Simulation summary

PBEsol+DMFT predicts that Co2MgAs2 (Fmmm) has a calculated energy gap of 0.00 eV.
HSE06 gives the (010) surface of BeRbCl3 (Cmc2_1) (20.6 Å film) a calculated energy gap of 6.37 eV.
revM06 predicts that Hg4RbK3Cs4Te4 (P222) has a calculated energy gap of 3.61 eV.
HSE06 predicts that the (100) surface of AgCd2AlS4 (I-42m) (8.6 Å film) has a calculated energy gap of 2.33 eV.
HSE06 gives Nb2SnBaO8 (C2/m) a calculated energy gap of 5.91 eV.
r2SCAN+SOC gives the (11-20) surface of RhLaGe (P6_3/mmc) (6.4 Å film) a calculated energy gap of 0.00 eV.
HSE06 gives the (010) surface of Mg2Zn2Se3Te (Cm) (4.2 Å film) a calculated energy gap of 3.63 eV.
r2SCAN predicts that CaLa3Y4C16 (I4mm) has a calculated energy gap of 0.00 eV.
r2SCAN predicts that Mn2CoZn (F-43m) has a calculated energy gap of 0.00 eV.
Measurements on PbS0.5Se0.5 (alloy, Fm-3m) find a band gap of 0.33 eV (300 K). r2SCAN predicts that Pb2SSe (I4_1/amd) has a calculated energy gap of 0.66 eV.
When Zn0.40Cd0.60Te (alloy, F-43m) is measured, the band gap is 1.84 eV (film, 4.5 K, exciton photoluminescence plus binding energy). r2SCAN+rVV10 gives the (010) surface of Zn2Cd3Te5 (Cm) (6.7 Å film) a calculated energy gap of 1.97 eV.
PBEsol gives the (100) surface of GaIn2P2As (I-4m2) (8.2 Å film) a calculated energy gap of 0.95 eV.